Calculated properties

Within CHGNet 0.3.0 (machine-learned potential), A15 Nb3Sb is found to have a lowest zone-centre optic mode frequency (negative when imaginary) of 72.69 cm-1. Within DFT-PBE, ordered Cd0.5Zn0.5S [No. 160] is found to have a reciprocal of the direction-averaged inverse hole effective mass of 0.353 m_e. Within DFT-PBE, As1 Ca2 Rb1 Se1 [No. 119] is found to have an electron band mass of 0.26 m_e. Within PET-OMAD-S (machine-learned potential), ordered Sn0.25Si0.25Ge0.5 [No. 160] (+2% biaxial strain in the (0001) plane) is found to have a mean atomic volume of 25.4 A^3/atom. Within optB88-vdW, a sheet of ordered W0.5Mo0.5Se2 (on the lattice of WMoS4) is found to have an E_vac − E_VBM of 5.22 eV. Ge1 Pt1 Zr1 [No. 216] was studied in DFT-PBEsol, where its bulk elastic modulus equals 159 GPa. Cd2 Mn1 S3 [No. 44] was studied in CHGNet 0.3.0+D3(BJ) (machine-learned potential), where its mean atomic volume equals 23.5 A^3/atom. Within DFT-PBE, La3 O7 Ta1 [No. 65] (+0.5% biaxial strain in the (001) plane) is found to have a distance from tantalum to the furthest atom in its first coordination sphere of 2.027 Å and an ε⊥ (normal to the (001) plane) of -0.297 %. lithium zirconium nitride [No. 164] (+3% uniaxial strain along [11-20]) was studied in DFT-PBEsol, where its static k value equals 39.8. Within DFT-PBE, Mo1 Te4 Zr1 [No. 187] is found to have a calculated band gap of 0.00 eV. Within DFT-PBEsol, Cu2 Ga1 O4 Sc1 [No. 164] is found to have a mean atomic volume of 11.7 A^3/atom. Within rSCAN, GaAl2P3 [I-4m2] (+1% biaxial strain in the (100) plane) is found to have a mean atomic volume of 20.8 A^3/atom. Within DFT-PBEsol, aluminium antimonide is found to have a crystallographic density Dx of 4.236 g/cm3, a mean nearest-neighbour distance of 2.665 Å, a lattice parameter along the a axis of 6.156 Å and a mean distance between the antimony site and the 4 closest atoms of 2.665 Å. In the lab, it shows a density of 4218 kg/m³ (298 K) and a = 6.13 Å (single crystal, 300 K). Mg3Zn5O8 [Pm] was studied in DFT-PBEsol, where its mean atomic volume equals 11.9 A^3/atom. Au1 Th1 [No. 63] was studied in rVV10+SOC, where its mean density of states in a window of roughly ±0.2 eV centred on EF equals 1.087 states/eV per atom and its ⟨vF⟩ equals 2.949 10⁵ m/s. AgTlSe2 [I-4m2] was studied in r²SCAN+rVV10, where its mean atomic volume equals 24.6 A^3/atom. In experiments on AgTlSe2 (P-31m), the volume is 28.01 Å³/atom (diffraction).